wolframite-type MnWO4 by r2SCAN+rVV10 (remark: without LO-TO splitting) → highest phonon wavenumber at q = 0 (without LO–TO splitting) 842 cm-1; vs observed: highest zone-centre phonon 885 cm⁻¹ (Raman and IR spectroscopy)
rock-salt EuSe [Fm-3m, #225] by DFT-HSE06 (remark: without LO-TO splitting) → highest phonon wavenumber at q = 0 (without LO–TO splitting) 119 cm-1; vs observed: zone-centre TO phonon 134 cm⁻¹ (cubic, 2 K, IR measurement)
nantokite (CuCl) by RPBE (remark: without LO-TO splitting) → highest phonon wavenumber at q = 0 (without LO–TO splitting) 98 cm-1; vs observed: highest zone-centre phonon 166 cm⁻¹ (4.2 K, inelastic neutron scattering)
spinel ZnCo2O4 by DFT-PBE (remark: without LO-TO splitting) → highest phonon wavenumber at q = 0 (without LO–TO splitting) 673 cm-1; vs observed: ZnCo2O4 (spinel, Fd-3m): highest zone-centre phonon 686.31 cm⁻¹ (A1g, Raman-active modes only, cation-disordered electrodeposited film)
rock-salt YbS [Fm-3m] by AM05 (remark: without LO-TO splitting) → highest phonon wavenumber at q = 0 (without LO–TO splitting) 237 cm-1; vs observed: zone-centre TO phonon 203 cm⁻¹ (77 K, IR)
rock-salt AgBr [Fm-3m] by RPBE (remark: without LO-TO splitting) → highest phonon wavenumber at q = 0 (without LO–TO splitting) 44 cm-1; vs observed: highest zone-centre phonon 79 cm⁻¹ (290 K, far-infrared reflection)
GaP by PET-OMAD, harmonic, on a structure that the potential relaxed and DFT didn't (remark: without LO-TO splitting) → highest phonon wavenumber at q = 0 (without LO–TO splitting) 347 cm-1; vs observed: highest zone-centre phonon 367.3 cm⁻¹ (zinc blende, 300 K, Raman scattering)
211 MAX phase Ta2AlC by PET-OMAD, harmonic, on a structure that the potential relaxed and DFT didn't (remark: without LO-TO splitting) → highest phonon wavenumber at q = 0 (without LO–TO splitting) 688 cm-1
rock-salt LiCl [Fm-3m, #225] by DFT-PBE (remark: without LO-TO splitting) → highest phonon wavenumber at q = 0 (without LO–TO splitting) 167 cm-1; vs observed: LiCl (Fm-3m): highest zone-centre phonon 201 cm⁻¹ (film, far-infrared transmission)
tetragonal Na3PS4 by PET-OMat, harmonic, on a structure that the potential relaxed and DFT didn't (remark: without LO-TO splitting) → highest phonon wavenumber at q = 0 (without LO–TO splitting) 537 cm-1; vs observed: highest zone-centre phonon 570 cm⁻¹ (powder, 100 K, Raman)
rock-salt SnTe [Fm-3m, #225] by optB88-vdW (remark: negative for an imaginary frequency, so the structure is unstable in this method; without LO-TO splitting) → highest phonon wavenumber at q = 0 (without LO–TO splitting) -50 cm-1; vs observed: zone-centre TO phonon 3.2 meV (rock salt, 4 K)
chalcopyrite ZnGeP2 [I-42d, #122] by RPBE (remark: without LO-TO splitting) → highest phonon wavenumber at q = 0 (without LO–TO splitting) 364 cm-1; vs observed: highest zone-centre phonon 399 cm⁻¹ (optical phonon spectroscopy)
wulfenite (PbMoO4) by optB86b-vdW (remark: without LO-TO splitting) → highest phonon wavenumber at q = 0 (without LO–TO splitting) 857 cm-1; vs observed: highest zone-centre phonon 866 cm⁻¹ (powder, Raman)
zero-dimensional perovskite Cs4PbBr6 [R-3c] by SCAN (remark: without LO-TO splitting) → highest phonon wavenumber at q = 0 (without LO–TO splitting) 123 cm-1; vs observed: Cs4PbBr6 (R-3c): highest zone-centre phonon 126 cm⁻¹ (film, Raman spectroscopy)
cubic HgTe [F-43m, #216] by vdW-DF-cx (remark: without LO-TO splitting) → highest phonon wavenumber at q = 0 (without LO–TO splitting) 107 cm-1; vs observed: HgTe (zinc blende, F-43m): highest zone-centre phonon 116 cm⁻¹ (film, 1.5 K, resonant Raman scattering)
zinc-blende ZnS [F-43m] by MS2 (remark: without LO-TO splitting) → highest phonon wavenumber at q = 0 (without LO–TO splitting) 276 cm-1; vs observed: highest zone-centre phonon 277 cm⁻¹ (Raman scattering at room temperature)
tetragonal BiOI by DFT-r2SCAN (remark: without LO-TO splitting) → highest phonon wavenumber at q = 0 (without LO–TO splitting) 450 cm-1
ilmenite NiTiO3 [R-3] by PBEsol, harmonic, on the crystal relaxed again in that (remark: without LO-TO splitting) → highest phonon wavenumber at q = 0 (without LO–TO splitting) 653 cm-1; vs observed: highest zone-centre phonon 705 cm⁻¹ (powder, Raman spectroscopy)
PtSe2 [P-3m1, #164] by PET-MAD, harmonic, on a structure that the potential relaxed and DFT didn't (remark: without LO-TO splitting) → highest phonon wavenumber at q = 0 (without LO–TO splitting) 222 cm-1
Na2Ti3O7 [P21/m] by revPBE+D3 (remark: without LO-TO splitting) → highest phonon wavenumber at q = 0 (without LO–TO splitting) 896 cm-1
trigonal Li2ZrF6 by RPBE (remark: without LO-TO splitting) → highest phonon wavenumber at q = 0 (without LO–TO splitting) 538 cm-1
Bi2MnTe4 [R-3m, #166] by AM05 (remark: without LO-TO splitting) → highest phonon wavenumber at q = 0 (without LO–TO splitting) 149 cm-1
perovskite NdGaO3 by BEEF-vdW (remark: without LO-TO splitting) → highest phonon wavenumber at q = 0 (without LO–TO splitting) 623 cm-1
rock-salt BaO [Fm-3m, #225] by optB86b-vdW (remark: without LO-TO splitting) → highest phonon wavenumber at q = 0 (without LO–TO splitting) 103 cm-1; vs observed: highest zone-centre phonon 146 cm⁻¹ (infrared TO mode)